compound & symmetry & system & method & remark & result & expt. \\
\hline
Ti2In & Cmcm & - & HSE06 & - & cell volume per atom 18 Å^3/atom & - \\
ZrIr2SiGe & I4mm, #107 & - & PET-OMat-S (machine-learned potential) & without LO-TO splitting & highest optical phonon frequency at Γ 532 cm⁻¹ & - \\
TaNb2W5 & Cmcm, #63 & - & PET-MAD-S 1.6 (machine-learned potential) & - & formation enthalpy 0.0 eV atom⁻¹ & - \\
Ag3Cl5 & C2/m, #12 & - & TPSS & doubtful: it includes the strain energy of another functional's geometry & formation enthalpy -0.4 eV atom⁻¹ & - \\
Ti3Ru4Pt2Al3 & P-3m1, #164 & - & TM & doubtful: the average over energy may be far from the value at the Fermi level itself, and can even change the other way & density of electronic states g(E) within roughly 0.4 eV on either side of the Fermi level 0.444 states/eV per atom & - \\
CuSiO3 & Pmma, #51 & -0.8% biaxial strain in the (001) plane & r2SCAN+D3(BJ) & not the ground state & cell volume per atom 11 Å^3/atom & unstrained CuSiO3 (R-3): volume = 15.50 Å³/atom (diffraction) \\
Ca4Ni4Al & C2/m, #12 & +1.5% biaxial strain in the (010) plane & HSE06 & - & calculated band gap 0.0 eV & - \\
Ag6Cu & C2/m & +3.6% shear strain between [100] and [010] & PET-MAD-S 1.6 (machine-learned potential) & - & strain energy per atom 3.119 meV per atom; σ_shear 1.680 GPa & - \\